Simulation summary

PBEsol+DMFT run on Ti5In2Bi (I4/mmm), (100) surface, 6.3 Å film finished: calculated bandgap energy = 0.00 eV
HSE run on CuAsO2, neutral Cu vacancy in a sheet, 32-atom cell, from the pure elements (remark: doubtful: it includes the strain energy of another functional's geometry) finished: defect formation energy = 1.11 eV
PBE0 run on orthorhombic Ga2In2P3As (Fmm2, #42) finished: calculated maximum gap around the Fermi energy = 2.060 eV, calculated ε(lowest unoccupied) − ε(highest occupied) = 2.060 eV
r²SCAN run on rhombohedral Cu4Ag2Pt (R3m, #160), (11-20) surface, 4.1 Å thick finished: average DOS within approximately ±0.2 eV of the Fermi level = 0.522 states/eV per atom
rev-vdW-DF2 run on hexagonal InTi5 (P-62m, #189) finished: average DOS within approximately ±0.2 eV of the Fermi level = 0.956 states/eV per atom
HSE run on orthorhombic GeSi11 (Fmm2, #42), neutral Si vacancy defect (site 7 of 8), in the germanium-rich limit, using a cell of 36 atoms (remark: doubtful: it includes the strain energy of another functional's geometry) finished: defect formation energy = 4.12 eV
r2SCAN+D3(BJ) run on trigonal Sn2Ta2S7Se (P3m1, #156), neutral Ta-on-Sn antisite (site 2 of 2), cell size N_atoms = 48 finished: average DOS within approximately ±0.4 eV of the Fermi level = 0.345 states/eV per atom
HSE run on In3GaAlAs3Sb2 (Cm) finished: calculated bandgap energy = 0.00 eV
HSE run on tetragonal Al2AgTi (I-4m2, #119), neutral N interstitial, cell size N_atoms = 36 finished: average DOS within approximately ±0.4 eV of the Fermi level = 0.577 states/eV per atom
r²SCAN run on OsSi2 (Cmce) finished: lattice constant a = 10.17 angstrom, unit cell dimension b = 8.107 angstrom, unit-cell edge length c = 8.222 angstrom, calculated density = 9.656 g/cm³, mean nearest-neighbor separation = 2.457 angstrom, separation of the closest pair of atoms = 2.453 angstrom [measured: a = 10.15, b = 8.117, c = 8.223 Å (on the paper's own axes), density 9.66 g/cm³ (orthorhombic)]
r2SCAN+rVV10 run on cubic Mn4MoV (F-43m, #216), neutral vanadium vacancy defect, supercell size: 24 atoms, reference: pure elements (remark: doubtful: it includes the strain energy of another functional's geometry) finished: defect formation energy = 3.60 eV
LDA run on orthorhombic GaZnBa (Pnma, #62) finished: average DOS within approximately ±0.4 eV of the Fermi level = 0.668 states/eV per atom
HSE run on tetragonal ZnHg2CdTe4 (P-4m2, #115), neutral Cd vacancy defect, cell size N_atoms = 32 finished: calculated maximum gap around the Fermi energy = 0.840 eV, calculated ε(lowest unoccupied) − ε(highest occupied) = 0.000 eV
PET-OMat-S (machine-learned potential) run on tetragonal Ga2AuPd2 (P4/mbm, #127) (remark: without LO-TO splitting) finished: highest phonon wavenumber at q = 0 (without LO–TO splitting) = 230 cm-1
HSE run on orthorhombic FeTl3Cl5 (Fmmm, #69) (remark: doubtful) finished: calculated maximum gap around the Fermi energy = 3.160 eV
SevenNet-0 (machine-learned potential) run on Al6N4PSb (Cm), neutral Al vacancy (site 2 of 6), 24-atom cell, from the pure elements finished: defect formation energy = 1.52 eV